{"formula": "Ni3CoAgNb", "sg": "R3m", "xc": "r2SCAN meta-GGA", "cell volume per atom [Å3/atom]": 12.4}
{"formula": "C15 Laves phase V2Ta", "case": "-3% [110] uniaxial strain, lateral dimensions fixed", "xc": "HISS", "calculated bandgap [eV]": 0.00, "experiment": "unstrained V2Ta (C-15, Fd-3m): band gap = 0 eV (a metal, no gap)"}
{"formula": "Ba2Zn2SiAl", "sg": "P-6m2", "xc": "HSE06 hybrid DFT", "electronic density of states near the Fermi level (within about 0.2 eV) [states/eV per atom]": 0.422}
{"formula": "TiNi2", "sg": "Cmcm", "case": "-1% uniaxial strain along [010]", "xc": "r2SCAN meta-GGA", "lattice constant a [Å]": 7.771, "lattice parameter b [Å]": 4.414, "unit-cell parameter c [Å]": 4.223, "density [g/cm^3]": 7.577, "⟨d_NN⟩ [Å]": 2.434, "d_min(Ni–first shell) [Å]": 2.434}
{"formula": "Mn2La2O3Te2", "sg": "Immm", "xc": "GGA-PBEsol", "modulus of rigidity (Hill average) [GPa]": 41.74, "Hill Young's modulus E_H [GPa]": 104.4, "maximum site-projected spin moment [Bohr magnetons]": 3.721, "isotropic Poisson ratio (VRH)": 0.251, "isotropic aggregate V_P [km s⁻¹]": 4.322, "shear sound speed (polycrystalline) [km s⁻¹]": 2.494}
{"formula": "Rb4IBr3F4", "sg": "Amm2", "xc": "HSE06 hybrid DFT", "heat of formation [eV/atom]": -1.87}
{"formula": "Ni3Sn", "sg": "I4/mmm", "case": "-2% biaxial strain in the (110) plane", "xc": "GGA-PBEsol", "calculated bandgap [eV]": 0.00, "experiment": "unstrained Ni3Sn (P63/mmc): band gap = 0 eV (metallic, no gap)"}
{"formula": "AlAgTe2", "sg": "Pmn2_1", "case": "under biaxial strain of -0.8% in the (100) plane", "xc": "r2SCAN meta-GGA", "strain energy E_s [meV per atom]": 0.874, "average in-plane stress (σ_xx + σ_yy)/2 (tensile > 0) [GPa]": -0.567}
{"formula": "Zr2N2Se", "sg": "P6_3/mmc", "xc": "TASK", "calculated bandgap [eV]": 1.01}
{"formula": "PbPt10Ge", "sg": "P-1", "xc": "MACE-MPA-0 (machine-learned potential)", "heat of formation [eV/atom]": -0.07}
{"formula": "SnPb3SeTe3", "sg": "P4/mmm", "xc": "optB88-vdW", "modulus of rigidity (Hill average) [GPa]": 25.12, "Hill Young's modulus E_H [GPa]": 62.26, "second-order elastic constant C11 [GPa]": 72.71, "second-order elastic constant C12 [GPa]": 41.58, "second-order elastic constant C13 [GPa]": 6.33, "second-order elastic constant C33 [GPa]": 104.5}
{"formula": "ZnCd3S2Te2", "sg": "Pmm2", "xc": "PET-MAD-S 1.6 (machine-learned potential)", "modulus of rigidity (Hill average) [GPa]": 17.63, "Hill Young's modulus E_H [GPa]": 47.27, "isotropic Poisson ratio (VRH)": 0.341, "isotropic aggregate V_P [km s⁻¹]": 3.716, "shear sound speed (polycrystalline) [km s⁻¹]": 1.825, "θ_D^el [K]": 200.2}
{"formula": "Al4In2N5As", "sg": "Cm", "xc": "PET-OMat-S (machine-learned potential)", "heat of formation [eV/atom]": -0.69}
{"formula": "HfRb2BrI5", "sg": "I4mm", "xc": "GGA-PBEsol", "remark": "without LO-TO splitting", "ω_max(Γ) [cm⁻¹]": 194}
{"formula": "PtHf2Se3STe2", "sg": "Cm", "case": "biaxially strained by +3% in the (001) plane, cell otherwise fixed", "xc": "r2SCAN+D3(BJ)", "remark": "without LO-TO splitting", "ω_max(Γ) [cm⁻¹]": 339}
{"formula": "ZrHfO4", "sg": "P-4m2", "case": "at 2.5 GPa", "xc": "GGA-PBEsol", "cell volume per atom [Å3/atom]": 10.8}
{"formula": "MoMnIrNi", "sg": "Pmmm", "xc": "r2SCAN meta-GGA", "remark": "doubtful", "electronic density of states near the Fermi level (within about 0.2 eV) [states/eV per atom]": 0.444, "average Fermi velocity [10⁵ m/s]": 4.522, "near-E_F spin polarization [%]": -40.88, "maximum site-projected spin moment [Bohr magnetons]": 3.103}
{"formula": "InKCs2Cl6", "sg": "R-3", "xc": "GGA-PBEsol", "calculated bandgap [eV]": 3.68}
{"formula": "AlBAs2", "sg": "P-4m2", "case": "+0.8% uniaxial strain along [001]", "xc": "PET-OMat-S (machine-learned potential)", "cell volume per atom [Å3/atom]": 18.6}
{"formula": "In6PAs5", "sg": "P-4m2", "xc": "PET-MAD-S 1.6 (machine-learned potential)", "heat of formation [eV/atom]": -0.38}
{"formula": "AuHgRbS2", "sg": "Cmme", "xc": "r2SCAN+SOC", "cell volume per atom [Å3/atom]": 28.0}
{"formula": "MnCo2Pb3", "sg": "Cmmm", "xc": "SevenNet-l3i5 (machine-learned potential)", "modulus of rigidity (Hill average) [GPa]": 30.76, "Hill Young's modulus E_H [GPa]": 82.61, "isotropic Poisson ratio (VRH)": 0.343, "isotropic aggregate V_P [km s⁻¹]": 3.404, "shear sound speed (polycrystalline) [km s⁻¹]": 1.666, "θ_D^el [K]": 205.8}
{"formula": "RuKSe2", "sg": "R3m", "xc": "HSE06 hybrid DFT", "remark": "doubtful: the run may have ended in a false, metastable or unconverged electronic or spin state", "frequency of the lowest Γ-point optical mode (negative values denote imaginary frequencies) [cm⁻¹]": 104.0}
{"formula": "SrH4O2Cl2", "sg": "C2/m", "xc": "DFT-LDA", "cell volume per atom [Å3/atom]": 15.2, "experiment": "SrH4O2Cl2 (C2/c): volume = 13.43 Å³/atom (300 K, diffraction)"}
{"formula": "YIn2AlN4", "sg": "Cmmm", "case": "on the lattice of ScIn2AlN4", "xc": "GGA-PBEsol", "calculated smallest valence-to-conduction band gap at the same k-point [eV]": 0.902}
{"formula": "ZnCd2Mg3Te6", "sg": "P3m1", "xc": "optB86b-vdW", "effective mass of electrons [m₀]": 0.12}
{"formula": "HfPb2GeN4", "sg": "Cm", "case": "fixed Sn2HfGeN4 cell", "xc": "HSE06 hybrid DFT", "calculated smallest valence-to-conduction band gap at the same k-point [eV]": 2.966}
{"formula": "NiScAs", "sg": "F-43m", "case": "under biaxial strain of -1.5% in the (001) plane", "xc": "r2SCAN meta-GGA", "strain energy E_s [meV per atom]": 5.970, "average in-plane stress (σ_xx + σ_yy)/2 (tensile > 0) [GPa]": -3.839}
{"formula": "Pt6W3CrV2", "sg": "C2/m", "xc": "GGA-PBEsol", "remark": "not the ground state", "density [g/cm^3]": 18.01, "⟨d_NN⟩ [Å]": 2.674, "lattice constant a [Å]": 7.585, "lattice parameter b [Å]": 8.010, "unit-cell parameter c [Å]": 5.993, "β angle of the conventional unit cell [°]": 108.2}
{"formula": "ZrCaGeO5", "sg": "C2/c", "case": "under biaxial strain of +1.6% in the (001) plane", "xc": "GGA-PBEsol", "average high-frequency dielectric constant": 3.938, "long-wavelength index of refraction (isotropic average)": 1.984}
{"formula": "Al5In2As4Sb3", "sg": "R3m", "xc": "HSE06 hybrid DFT", "calculated smallest valence-to-conduction band gap at the same k-point [eV]": 0.433, "directionally averaged hole effective mass (harmonic mean) [m₀]": 0.218}
{"formula": "HgCd5Se4Te2", "sg": "P3m1", "xc": "GGA-PBEsol", "modulus of rigidity (Hill average) [GPa]": 13.78, "Hill Young's modulus E_H [GPa]": 37.68, "second-order elastic constant C11 [GPa]": 66.36, "second-order elastic constant C12 [GPa]": 40.60, "second-order elastic constant C13 [GPa]": 33.42, "second-order elastic constant C33 [GPa]": 76.66}